1. triclinic CuCo2As2O8 in P-1, #2, (0 0 1)-oriented surface, thickness t = 18.7 Å: HISS computed band-gap energy 4.0 eV
2. orthorhombic BaSbO2Cl in Cmcm, #63, (1 0 0)-oriented surface, thickness t = 11.6 Å: sX-LDA computed band-gap energy 2.4 eV
3. rhombohedral CuAg2Sn3Sb3 in R3, #146: HSE06 computed band-gap energy 0.0 eV
4. trigonal BaTiP2O8 in P-3, #147: HSE06 computed band-gap energy 4.5 eV [measured: BaTiP2O8 (phase not stated): band gap 3.8 eV (298 K)]
5. orthorhombic Ag2SnS2Te in Cmc21, #36, (1 0 0)-oriented surface, thickness t = 12.3 Å: GAM computed band-gap energy 1.4 eV
6. orthorhombic MnFeAl2 in Cmcm, #63, (1 1 0)-oriented surface, thickness t = 8.1 Å: HSE06 computed band-gap energy 0.0 eV
7. orthorhombic TaWN2 in Cmc21, #36: HSE06 computed band-gap energy 0.0 eV
8. Hf4Se, (100)-oriented film, about 8 Å thick, with titanium in place of the outermost hafnium: r2SCAN computed band-gap energy 0.0 eV
9. trigonal Ga3AlPAs3 in P3m1, #156: r2SCAN+D4 computed band-gap energy 1.3 eV
10. orthorhombic Na5InO4 in Pmmn, #59: sX-LDA computed band-gap energy 2.9 eV
11. tetragonal Cd5Se3Te2 in I-4m2, #119, (1 0 0)-oriented surface, thickness t = 4.4 Å: PBEsol computed band-gap energy 1.7 eV [measured: CdSe0.6Te0.4 (hexagonal, P63mc): band gap 1.55 eV (film, optical absorption)]
12. monoclinic Cs2GeSeTe in P21/m, #11: r2SCAN computed band-gap energy 1.0 eV
13. monoclinic Cr2WS2Se4 in Cm, #8: HISS (remark: doubtful: a missing or small moment may come from starting with too little spin, or none) computed band-gap energy 0.7 eV
14. monoclinic Ba2SnSiS6 in C2, #5: mBJ computed band-gap energy 2.8 eV
15. CaNiIn2, (001)-oriented film, ≈8-Å-thick layer: HSE06 computed band-gap energy 0.0 eV
16. cubic VMn2Co in Fm-3m, #225, (1 1 0)-oriented surface, thickness t = 4.0 Å: r2SCAN (remark: doubtful) computed band-gap energy 0.0 eV